Formula; Space group; System; experiment; Theory; Remark; Result
Ti2RuCu; P4mm; -; -; PET-OMat-S (machine-learned potential); -; "isotropic shear modulus μ (Hill approximation) 60.90 GPa; VRH-averaged elastic modulus E 161.2 GPa; C11 203.7 GPa; C12 135.5 GPa; C13 119.6 GPa; C33 209.4 GPa"
half-Heusler NbCoSb; -; -; -; PET-OMAD-S (machine-learned potential); without LO-TO splitting; top zone-centre optical mode 223 cm-1
tetragonal Mg1 Te2 Zn1; #115; +0.5% (001) biaxial strain; -; MS2; -; hole effective mass (harmonic mean over directions) 0.327 m_0
zinc-blende GaAs; #216; 2 GPa; GaAs (F-43m) at ambient pressure: volume 22.59 Å³/atom (diffraction); r²SCAN+rVV10; -; atomic volume 22.0 Å³/atom
rhombohedral As1 H6 Li1; #148; -; -; PET-MAD-S 1.6+D3(BJ) (machine-learned potential); -; "isotropic shear modulus μ (Hill approximation) 12.02 GPa; VRH-averaged elastic modulus E 27.94 GPa; C11 33.11 GPa; C12 -1.01 GPa; C13 5.76 GPa; C33 38.55 GPa"
RbICl2; R-3m; -; -; GW (G0W0@PBE); -; calculated band-gap energy 4.34 eV
trigonal Al1 Pt1 Ti2; #156; at the lattice parameters of Ti2CuAl; -; PBE; -; electronic DOS in a window of about ±0.2 eV centered on the Fermi energy 0.725 states/eV per atom
trigonal Mg1 Pb2 S2 Se1; #164; -; -; PBEsol; -; "C33 99.92 GPa; C44 44.53 GPa; ν_VRH 0.288; polycrystalline P-wave velocity 3.913 km s⁻¹; isotropic aggregate V_S 2.133 km s⁻¹; Debye temperature derived from elastic moduli 246.4 K"